Calculated properties

## Re6Co2PbO18 (R-3m, #166)
r2SCAN results
magnetic moment: 0.06 μB per atom

## NiCu2Al2 (R3m)
LAK results
electronic density of states near the Fermi level (within about 0.2 eV): 0.446 states/eV per atom

## MoReS2Se2 (P-6m2, #187), uniaxial [1-100] strain of +1%
optB88-vdW results
electronic density of states near the Fermi level (within about 0.2 eV): 0.417 states/eV per atom

## WSnSSe3 (P3m1, #156)
PBE+D3(BJ) results
heat of formation: -0.28 eV atom⁻¹

## hexagonal La2O3
PBEsol results
lattice constant a: 3.910 Å
lattice parameter c: 6.044 Å
volumetric mass density: 6.760 g/cm³
mean distance to the closest neighbouring atom: 2.421 Å
smallest first-neighbour distance of lanthanum: 2.351 Å
maximum distance from La to its first-shell neighbors: 2.701 Å
experimental value: a = 3.93, c = 6.12 Å (powder X-ray diffraction), density = 6.57 g/cm³ (hexagonal, theoretical density)

## Cs2FBr (P4/mmm, #123)
SCAN results
cell volume per atom: 31.6 Å^3/atom

## rutile GeO2 (P42/mnm)
PBE+D3 results
polycrystalline shear modulus in the Voigt-Reuss-Hill approximation: 104.8 GPa
VRH Young's modulus: 264.8 GPa
elastic modulus C11: 225.2 GPa
elastic modulus C12: 147.9 GPa
elastic modulus C13: 133.1 GPa
experimental value: shear modulus = 150.8 GPa (rutile structure, 298 K, isotropic average), Young's modulus = 378 GPa (tetragonal, isotropic average), C11 = 337.2 GPa (rutile structure, 298 K), C12 = 188.2 GPa (rutile structure, 298 K), C13 = 187.4 GPa (single crystal, ultrasonics)

## B2 AuZn, under an applied pressure of 10 GPa
PBE results
calculated E_gap: 0.00 eV
experimental value: AuZn (CsCl type, Pm-3m) at ambient pressure: band gap = 0 eV (a metal, no gap)

## W2VGe2Si4 (C2/m, #12)
PET-OMAD-S (machine-learned potential) results
incompressibility: 192 GPa

## VNbSiN (R3m, #160), under an applied pressure of 1.5 GPa
r2SCAN results
ΔV/V_0: -0.785 %

## Ag2MnCr3O8 (R3m)
PBE+U results
cell volume per atom: 12.1 Å^3/atom

## CoC2N2S2, nanosheet
HSE03 results
largest single-site spin moment (m_max): 0.902 μB